Calculated properties

| Compound | Symmetry | Case | Functional | Calculated E_g [eV] | experiment |
|---|---|---|---|---|---|
| hcp rhenium | - | - | rVV10 | 0.00 | band gap 0 eV (a metal, no gap) |
| HgZn4Se3Te2 | R3m | (11-20) surface, 8.3 Å film | HSE06 | 2.23 | - |
| alpha-magnesium chloride | #166 | ultrathin sheet, 3 monolayers | GLLB-SC | 9.93 | bulk MgCl2 (R-3m): band gap 9.2 eV |
| CuNi₃Sn₂ | - | (001)-oriented film, ~13 Å thick ({001} of the parent tetragonal lattice), outermost Sn replaced by In | revPBE | 0.00 | - |